Simulation summary

RbLaO2 [R-3m]; SevenNet-l3i5+D3(BJ) (machine-learned potential); V/N 19.6 Å³ per atom [expt.: volume = 19.82 Å³/atom (diffraction)]
TiV2C2 [Immm]; DFT (r2SCAN); V/N 11.1 Å³ per atom
Hf2VGe2 [P4/mbm]; BEEF-vdW; V/N 17.4 Å³ per atom
ScFeC2 [Amm2]; DFT (r2SCAN) (remark: doubtful); V/N 10.6 Å³ per atom
Au5In2Sn [I4/mmm]; PET-OMat-S (machine-learned potential); V/N 20.7 Å³ per atom
Cd2ZnO2Cl2 [C2/m]; DFT-PBEsol; V/N 17.0 Å³ per atom
MgZnO2 [Cm], +1.6% biaxial strain in the (001) plane; DFT-PBEsol; V/N 12.0 Å³ per atom
Sr3Ga2As4 [C2/m]; DFT-PBEsol; V/N 25.8 Å³ per atom
Zr2ZnAl [P4/mmm]; SOGGA; V/N 18.1 Å³ per atom
SnGe4Pb7 [P3m1]; DFT (r2SCAN); V/N 28.6 Å³ per atom
NiPtAgCuAl4 [Pmm2]; DFT-PBEsol; V/N 14.0 Å³ per atom
ordered Nb2W2.5Mo0.5 [P4/mmm], -0.8% uniaxial strain parallel to [100]; PET-OMat-S (machine-learned potential); V/N 16.8 Å³ per atom